## monoclinic Ta2I [C2/m]
r2SCAN results
density ρ: 12.65 g cm⁻³
mean distance to the closest neighbouring atom: 2.730 Å
a: 5.484 Å
b-axis lattice constant: 3.512 Å
c-axis lattice parameter: 6.704 Å
β (conventional cell): 96.13 degrees

## orthorhombic ordered Zr0.5Hf0.5O2 [Pnc2]
PBEsol results
density ρ: 7.562 g cm⁻³
mean distance to the closest neighbouring atom: 2.037 Å
a: 5.205 Å
b-axis lattice constant: 4.941 Å
c-axis lattice parameter: 5.698 Å
avg. NN distance at the Hf site (4 neighbors): 2.053 Å

## cubic manganese sulfide [F-43m], 2 GPa
PBEsol results
density ρ: 3.793 g cm⁻³
mean distance to the closest neighbouring atom: 2.313 Å
minimum distance from Mn to any other atom: 2.313 Å
experiment: MnS (β, red, cubic, F-43m) at ambient pressure: density = 3.27 g/cm³

## rhombohedral SnPbAs2 [R3m]
PBE+D3(BJ) results
density ρ: 5.857 g cm⁻³
mean distance to the closest neighbouring atom: 2.668 Å
a: 4.176 Å
c-axis lattice parameter: 26.80 Å
avg. NN distance at the Sn site (4 neighbors): 2.665 Å

## spinel V2AlO4 [Fd-3m]
r2SCAN results
density ρ: 4.494 g cm⁻³
mean distance to the closest neighbouring atom: 1.871 Å
a: 8.292 Å
avg. NN distance at the Al site (4 neighbors): 1.789 Å
experiment: a = 8.192 Å (diffraction)

## rhombohedral sodium nitrate [R3m]
PBE results
density ρ: 2.187 g cm⁻³
mean distance to the closest neighbouring atom: 1.520 Å
a: 5.133 Å
c-axis lattice parameter: 8.486 Å
avg. NN distance at the Na site (9 neighbors): 2.674 Å
experiment: NaNO3 (G0_1 type, R-3c): density = 2.257 g/cm³

## rhombohedral AlGa2ScO6 [R3], R3 ordered phase, 50% dissimilar pairs
PBE results
density ρ: 5.040 g cm⁻³
mean distance to the closest neighbouring atom: 1.939 Å
a: 5.074 Å
c-axis lattice parameter: 27.25 Å

## indium phosphide, [110] axis strained uniaxially by -0.75%
PBEsol results
density ρ: 4.782 g cm⁻³
mean distance to the closest neighbouring atom: 2.541 Å
shortest bond length from P to its first coordination sphere: 2.541 Å
longest P–neighbour distance in the first coordination sphere: 2.545 Å
average lateral strain: 0.210 %
experiment: unstrained InP (F-43m): density = 4.81 g/cm³

## cubic AuAl3 [Pm-3m]
PBEsol results
density ρ: 7.139 g cm⁻³
mean distance to the closest neighbouring atom: 2.838 Å
a: 4.013 Å
avg. NN distance at the Al site (12 neighbors): 2.838 Å

## tetragonal FeMgTe2 [P-4m2]
PBEsol results
remark: not the ground state
density ρ: 4.622 g cm⁻³
mean distance to the closest neighbouring atom: 2.653 Å
a: 4.403 Å
c-axis lattice parameter: 6.216 Å
avg. NN distance at the Fe site (4 neighbors): 2.608 Å

## FeMnF4 [Cmmm]
PBE results
density ρ: 3.987 g cm⁻³
mean distance to the closest neighbouring atom: 2.058 Å
a: 6.811 Å
b-axis lattice constant: 6.840 Å
c-axis lattice parameter: 3.340 Å
avg. NN distance at the Mn site (6 neighbors): 2.140 Å

## orthorhombic Sn3C [Pmn2_1]
PBEsol results
density ρ: 6.419 g cm⁻³
mean distance to the closest neighbouring atom: 2.192 Å
a: 3.595 Å
b-axis lattice constant: 7.300 Å
c-axis lattice parameter: 7.258 Å
mean distance between the Sn site and its first-shell neighbors: 2.196 Å

## hexagonal SnSSe [P6_3mc]
PBE+D3(BJ) results
density ρ: 5.559 g cm⁻³
mean distance to the closest neighbouring atom: 2.709 Å
a: 3.719 Å
c-axis lattice parameter: 11.46 Å
avg. NN distance at the Sn site (6 neighbors): 2.723 Å

## Pt4S3Se3Te2 [P3m1]
PBE+D3(BJ) results
density ρ: 9.341 g cm⁻³
mean distance to the closest neighbouring atom: 2.547 Å
a: 3.584 Å
c-axis lattice parameter: 21.87 Å
avg. NN distance at the Pt site (6 neighbors): 2.562 Å

## cubic NbZrSrBaO6 [F-43m]
PBEsol results
density ρ: 6.080 g cm⁻³
mean distance to the closest neighbouring atom: 2.197 Å
a: 8.202 Å
avg. NN distance at the Nb site (6 neighbors): 2.011 Å

## rhombohedral AgCoW4 [R-3m]
PBEsol results
density ρ: 15.69 g cm⁻³
mean distance to the closest neighbouring atom: 2.430 Å
a: 4.510 Å
c-axis lattice parameter: 16.26 Å
avg. NN distance at the Ag site (8 neighbors): 2.805 Å

## BaZnNF [P4/nmm]
PBE results
density ρ: 5.944 g cm⁻³
mean distance to the closest neighbouring atom: 2.390 Å
a: 3.825 Å
c-axis lattice parameter: 9.000 Å
avg. NN distance at the N site (4 neighbors): 2.197 Å

## Sc2CuZnSi4 [P-4m2]
PBEsol results
density ρ: 4.534 g cm⁻³
mean distance to the closest neighbouring atom: 2.577 Å
a: 3.727 Å
c-axis lattice parameter: 8.730 Å
avg. NN distance at the Sc site (12 neighbors): 2.818 Å

## orthorhombic HfNa3F8 [Cmcm]
PBE results
density ρ: 3.416 g cm⁻³
mean distance to the closest neighbouring atom: 2.089 Å
a: 7.534 Å
c-axis lattice parameter: 7.126 Å

## tetragonal Ti2SrPbO6 [P4mm]
PBE results
density ρ: 6.398 g cm⁻³
mean distance to the closest neighbouring atom: 2.048 Å
a: 3.928 Å
avg. NN distance at the Pb site (12 neighbors): 2.844 Å

## tetragonal zirconium diselenide [I4_1/amd]
r2SCAN+D3(BJ) results
density ρ: 5.257 g cm⁻³
mean distance to the closest neighbouring atom: 2.659 Å
a: 5.319 Å
c-axis lattice parameter: 11.13 Å
minimum distance from Zr to any other atom: 2.659 Å
experiment: ZrSe2 (hexagonal, P-3m1): density = 5.48 g/cm³

## Ta3SiC4 [P-43m], +3% uniaxial strain along [001]
r2SCAN results
density ρ: 9.668 g cm⁻³
mean distance to the closest neighbouring atom: 1.991 Å
shortest bond length from Ta to its first coordination sphere: 2.094 Å
longest Ta–neighbour distance in the first coordination sphere: 2.098 Å
average lateral strain: -1.056 %

## monoclinic PtSnSe4 [P2/m]
r2SCAN+D3(BJ) results
density ρ: 7.369 g cm⁻³
mean distance to the closest neighbouring atom: 2.552 Å
a: 5.759 Å
b-axis lattice constant: 3.781 Å
c-axis lattice parameter: 6.518 Å
β (conventional cell): 91.20 degrees

## trigonal WMnPAs [P3m1]
PBEsol results
remark: not the ground state
density ρ: 10.17 g cm⁻³
mean distance to the closest neighbouring atom: 2.361 Å
a: 3.227 Å
c-axis lattice parameter: 6.241 Å
avg. NN distance at the W site (6 neighbors): 2.510 Å